Formula  Symmetry  measured  Functional  Magnetic moment [μB/atom]
NaCl-type BaO  -  -  r2SCAN0  0.0
Sc3Hf2N4  C2/m  -  r²SCAN  0.0
Al2 As4 Sr3  C2/c  -  r²SCAN  0.0
Cd1 La1 O1  P4/nmm  -  r²SCAN  0.0
Hf7 Pd16 Pt1 Sn8  Fm-3m  -  r²SCAN  0.0
As1 Rh1 Sr1  P213  -  r²SCAN  0.0
Co3 In2 O8  C2/m  -  r2SCAN+U  0.1
full-Heusler Co2FeAl  -  saturation moment per atom 1.323 μB (L2_1 Heusler, partly disordered, SQUID magnetometry)  r²SCAN  1.3